Calculated properties

1. ordered Cd0.8Zn0.2S (R3m): DFT (r2SCAN) B0 63 GPa
2. Sc3S4 (I4/mmm): DFT (r2SCAN) B0 89 GPa
3. CuPS3 (P42/mnm): DFT (r2SCAN) B0 32 GPa
4. O3-NaVO2: r²SCAN+U B0 127 GPa
5. BaSbTe3 (P212121): DFT (r2SCAN) B0 23 GPa
6. Sr4In3Ge (Amm2): DFT (r2SCAN) B0 32 GPa
7. kawazulite (Bi2Te2Se): DFT (r2SCAN) B0 20 GPa; vs measured: Bi2Te2Se (alloy, R-3m): bulk modulus 38.3 GPa (synchrotron powder diffraction)
8. FeGa4 (Im-3m): DFT (r2SCAN) B0 89 GPa
9. CdPo (F-43m): DFT (r2SCAN) B0 35 GPa
10. PbGa2O4 (Ama2): r²SCAN+rVV10 B0 71 GPa
11. Y2CuGe4 (Amm2): r²SCAN+rVV10 B0 92 GPa
12. Sr4Al6O13 (I-43m): r²SCAN+rVV10 B0 94 GPa
13. Ag2S (Cmcm): DFT (r2SCAN) B0 35 GPa
14. LiGeSbTe3 (P3m1): r²SCAN+rVV10 B0 37 GPa
15. W2NiB2 (Immm): DFT (r2SCAN) B0 348 GPa
16. TaW2 (Fmmm): r²SCAN+rVV10 B0 284 GPa
17. MgGaON (Pca21): DFT (r2SCAN) B0 154 GPa
18. BaMg2Si2O7 (C2/c): DFT (r2SCAN) B0 69 GPa
19. In2Ti5N3 (R-3m): DFT (r2SCAN) B0 166 GPa
20. YNiGe2 (Cmcm): r²SCAN+rVV10 B0 113 GPa
21. La2MgNiO6 (R-3): r²SCAN+U B0 168 GPa
22. KFeCr2O8 (C2/m): r²SCAN+U B0 32 GPa
23. ZrCu4Si3 (P4/mmm): DFT (r2SCAN) B0 147 GPa
24. Rb2PbO3 (Pnma): DFT (r2SCAN) B0 44 GPa